* Cu5Cr (space group Cmmm, orthorhombic), using the CrRh5 cell parameters: AM05 net spin moment 0.66 μ_B/atom
* Sn2MnTiO8 (space group Immm, orthorhombic): PBEsol+SOC net spin moment 0.25 μ_B/atom
* InCu2Eu2 (space group Immm, orthorhombic): HSE12s net spin moment 2.89 μ_B/atom
* FeCe3N (space group Pm-3m, cubic): PBEsol+SOC (remark: not the ground state) net spin moment 0.31 μ_B/atom
* FePdOTe (space group P4/nmm, tetragonal), under 4.5 GPa: HSE06 net spin moment 1.05 μ_B/atom
* Fe2Sr2OS2Cl2 (space group I4/mmm, tetragonal), uniaxial strain ∥ [001]: +2%: HSE06 net spin moment 0.89 μ_B/atom
* CrBaSO (space group P2_1/m, monoclinic): AM05 net spin moment 0.00 μ_B/atom
* Pt8Co (space group I4/mmm, tetragonal), under biaxial strain of -0.75% in the (001) plane: HSE06 net spin moment 0.57 μ_B/atom
* Fe4Cr (space group I4/mmm, tetragonal): SCAN (remark: doubtful) net spin moment 1.61 μ_B/atom
* Bi3GaMn2 (space group P-4m2, tetragonal): r²SCAN+rVV10 net spin moment 1.22 μ_B/atom
* Tl2MnSnSe4 (space group I-42m): LDA net spin moment 0.00 μ_B/atom
* CuTiY (space group P4/nmm, tetragonal), using the YScCu cell parameters: PBEsol net spin moment 0.08 μ_B/atom
* Cu6PtCo5 (space group P-62m, hexagonal): HSE06 net spin moment 0.87 μ_B/atom
* inverse Heusler CoFe2Ge: BEEF-vdW net spin moment 1.29 μ_B/atom; vs measured: saturation moment per atom 1.25 μB (polycrystal, 5 K, SQUID magnetometry at 5 T)
* ThCr2Si2-type Co2LaP2 (space group I4/mmm, tetragonal), under 6 GPa: LDA net spin moment 0.18 μ_B/atom; vs measured: Co2LaP2 (I4/mmm): net moment 0.184 μB/atom (at 2 K, from Arrott plots of the magnetisation, on a single crystal)
* Co3Ge2 (space group R-3m): r2SCAN net spin moment 0.60 μ_B/atom